DFT results

At the MACE-MPA-0 (machine-learned potential) level, Ba2NbMoO6 (Fm-3m) (at p = 10 GPa) (remark: not the ground state) shows a volume of 13.7 Å³/atom. According to HSE06 hybrid DFT, BaB2PbO6 (R-3) has a computed smallest direct gap of 4.231 eV and a hole mass (harmonic mean over directions) of 2.593 m_e. At the r2SCAN meta-GGA level, Nb3Pd4 (I4/mmm) shows a density of 10.25 g/cm³, a mean distance to the nearest neighbour of 2.723 Å, a lattice constant a of 3.335 Å, a lattice constant c of 20.51 Å and a mean distance from the Pd site to its first shell of neighbours of 2.885 Å. According to TM, Ti4Ir2Co (R-3m) (remark: doubtful: it includes the strain energy of another functional's geometry) has an energy of formation of -0.54 eV/atom. At the r²SCAN+D3(BJ) level, Hf2Sn3S6Se4 (P3m1) (at 3 GPa) shows a volume of 22.1 Å³/atom. At the HSE06 hybrid DFT level, NiCu3Al3 (R3m) shows a computed band gap of 0.00 eV. According to GGA-PBEsol, MoAu4 (C2/m) (+1% biaxial strain in the (010) plane) has a computed band gap of 0.00 eV. At the MACE-MPA-0 (machine-learned potential) level, Nb2Mo2CN3 (P3m1) (+2.4% uniaxial strain along [0001], other dimensions held) shows an energy relative to the unstrained cell of 12.12 meV/atom and a uniaxial stress, positive in tension of 14.79 GPa. At the DD-r²SCANH level, wurtzite ZnTe (ε_biax = -0.8% in the (10-10) plane) shows a computed smallest direct gap of 2.429 eV. In experiments on ZnTe (P63mc), the band gap is 2.3 eV (nanostructure, micro-photoluminescence of single nanowires at room temperature). According to r2SCAN meta-GGA, Nb8Ru (I4/mmm) (uniaxial [100] strain of +1%, laterally clamped) has a mean distance to the nearest neighbour of 2.803 Å, a shortest distance from Nb to its first shell of neighbours of 2.789 Å and a longest distance from Nb to its first shell of neighbours of 3.337 Å. According to r2SCAN meta-GGA, NaAg2AlCl6 (R3) (ε_biax = +1.6% in the (10-10) plane) has a volume of 22.6 Å³/atom. According to rigid-ion Morse (force field), Sr3Ni2O5 (Cmmm) (remark: doubtful: it relaxed to a cell whose proportions differ from the given one's by over 8%) has a volume of 14.0 Å³/atom. At the rMS-RPBEl level, orthorhombic SrCuO2 (uniaxial [001] strain of -3.6%, laterally clamped) shows a density of states within about 0.2 eV of the Fermi level of 0.168 states/eV per atom. At the r²SCAN+D3(BJ) level, NbPt2Se6 (C2/m) shows an energy of formation of -0.52 eV/atom. According to PBEsol+DMFT, VTe (Cmcm) has a largest lasting moment of a d shell in the paramagnet of 2.655 μB and a largest instantaneous moment of a d shell of 2.938 μB. At the GLLB-SC level, C10H14O4Pt (P-1) (remark: doubtful) shows a hole mass (harmonic mean over directions) of 2.719 m_e. According to r2SCAN meta-GGA, Re2GaC (P6_3/mmc) (at p = 2.5 GPa) has a change in volume of -0.880 %. According to DFT-LDA, cinnabar (HgS) (P3_221) (ε_biax = -0.75% in the (11-20) plane) has a volume of 21.1 Å³/atom. Experiment gives unstrained HgS (P3221) a volume of 23.55 Å³/atom (diffraction). At the r2SCAN meta-GGA level, La2Ni4Sb2CN (C2/m) (+1.5% uniaxial strain along [010]) shows a density of states within about 0.2 eV of the Fermi level of 0.675 states/eV per atom, an energy relative to the unstrained cell of 1.387 meV/atom and a uniaxial stress, positive in tension of 1.789 GPa. According to SCAN, zinc-blende CdSe (F-43m) (ε_biax = +0.8% in the (110) plane) has a mean electron mass of 0.09 m_e. As measured, CdSe (F-43m) has an electron mass of 0.119 m_e (film, doped, 10.5 nm, 4.2 K, cyclotron resonance). At the rVV10+SOC level, FeOCl (P2/c) (in the FeOBr lattice) shows a largest spin moment on one atom of 3.618 μB and a largest orbital moment on one atom, in size of 0.030 μB. According to r2SCAN meta-GGA, Ca2VO4 (I-42d) (spins alternating (001) planes) has an onset of strong absorption (10 per μm) of 4.281 eV, a reflectance at 589 nm of 11.13 %, a refractive index at 589 nm of 1.997, an extinction coefficient at 589 nm of 0.080, a refractive index at 193 nm of 2.028 and an extinction coefficient at 193 nm of 0.957. According to HSE06 hybrid DFT, FeCo2Rh (I-4m2) (remark: doubtful: it relaxed to a cell whose proportions differ from the given one's by over 8%) has a net moment of 2.04 μB/atom. According to SCAN0, Ra2SH2 (I4/mmm) has a computed band gap of 4.16 eV. According to HSE06 hybrid DFT, InGaPAs (Pmm2) has a computed band gap of 1.14 eV. At the LDA+SOC level, FeB2 (P6/mmm) shows a computed band gap of 0.00 eV. At the r2SCAN meta-GGA level, HfRhPb (Pnma) (+1.5% uniaxial strain along [100]) shows a volume of 20.3 Å³/atom. At the SG4 level, Nb2WReS8 (Pmm2) (Pmm2 site ordering, fraction of unlike pairs = 0%) shows a density of states within about 0.4 eV of the Fermi level of 0.468 states/eV per atom. At the r2SCAN meta-GGA level, In2Ga2NSb3 (P3m1) shows a density of states within about 0.2 eV of the Fermi level of 0.241 states/eV per atom. At the HSE06 hybrid DFT level, KTlAu2I4 (I222) (ε_biax = -3.6% in the (010) plane) (remark: doubtful) shows a mean electron mass of 0.66 m_e. According to HSE06+D3, C5H4N2O2 (P2_1/m) (-3% [010] uniaxial strain) has a volume of 9.6 Å³/atom. Measurements on unstrained C5H4N2O2 (P21/m) find a volume of 10.17 Å³/atom (293 K, diffraction). According to vdW-DF2, Cs2NbO3F (I4mm) has a computed smallest direct gap of 2.301 eV.